First-principles data

In the lab, SrCuO2 (P4/mmm) shows a = 3.925 Å (synthesised at high pressure and temperature). In the lab, unstrained SrCuO2 (Cmcm) shows a density of 5.32 g/cm³ (single crystal, X-ray density).
Task: estimate the r²SCAN result for tetragonal SrCuO2 (uniaxial [110] strain of +2.4%).
Answer: lattice constant a 3.941 Å, lattice constant c 3.433 Å, density 5.705 g/cm³, mean distance to the nearest neighbour 2.131 Å, shortest distance from O to its first shell of neighbours 1.971 Å and longest distance from O to its first shell of neighbours 1.971 Å

Task: estimate the HSE result for orthorhombic B1 Ga1 In4 P6 in C222.
Answer: calculated band gap 1.36 eV

Q: What does GGA-PBEsol give for SnGe4O9 in C2 (remark: without LO-TO splitting)?
A: The top optical phonon is 905 cm⁻¹.

Task: estimate the r2SCAN+rVV10 result for rhombohedral Ag1 Co1 S2 in R-3m.
Answer: volume 16.9 Å³ per atom

In experiments on unstrained CuWO4 (triclinic cuproscheelite, P-1), the ordered moment is 0.67 μB (for Cu).
Q: What does GGA-PBEsol give for monoclinic wolframite-type copper(II) tungstate (+3% (010) biaxial strain) (remark: not the ground state)?
A: The largest spin moment on one atom is 0.603 μB.

Q: What does DFT-LDA give for orthorhombic Al2 Ga2 N3 P1 in Cmm2 (remark: doubtful: the gap is so narrow that the bands may be inverted)?
A: The hole mass (harmonic mean over directions) is 0.344 m_e.

Task: estimate the r²SCAN result for orthorhombic Al1 As4 B1 In2 in Amm2 (under an applied pressure of 4 GPa).
Answer: lowest optical phonon at the zone centre (negative if imaginary) 42.92 cm⁻¹

Task: estimate the AM05 result for cubic Mn4 Sc1 Zr1 in F-43m.
Answer: energy of formation -0.19 eV per atom